Calculated properties

tetragonal Y2Pd5Si2 in No. 123 | LDA | average volume per atom: 16 Å³ per atom
trigonal Sb2Te3 in No. 164 | PET-OMAD-S+D3(BJ) (machine-learned potential) | average volume per atom: 30 Å³ per atom; vs experiment: Sb2Te3 (R-3m): volume = 31.97 Å³/atom (302 K, diffraction)
tetragonal Pd4Au5 in No. 139 | PBEsol | average volume per atom: 16 Å³ per atom
PtSbSe in Pmn21 | PBEsol | average volume per atom: 22 Å³ per atom
tetragonal ordered In0.75Al0.125Ga0.125As0.75P0.25 in No. 139 | PET-OMat-S (machine-learned potential) | average volume per atom: 22 Å³ per atom
monoclinic ScOI in No. 12 | r2SCAN+D3(BJ) | average volume per atom: 22 Å³ per atom
NiCuAl2 in P4/mmm | PBEsol | average volume per atom: 12 Å³ per atom
monoclinic ordered InTa0.75Nb0.25O4 in No. 5 | PBEsol | average volume per atom: 12 Å³ per atom
tetragonal Ir8Rh in No. 139 | PBEsol | average volume per atom: 14 Å³ per atom
rhombohedral ordered CdAl0.25Ga0.75AsS in No. 160 | SevenNet-0 (machine-learned potential) | average volume per atom: 25 Å³ per atom
cubic MgPd2Sb in No. 225 | PBEsol | average volume per atom: 17 Å³ per atom
monoclinic FrK2AgAu2Bi2 in No. 12 | HSE06 | average volume per atom: 35 Å³ per atom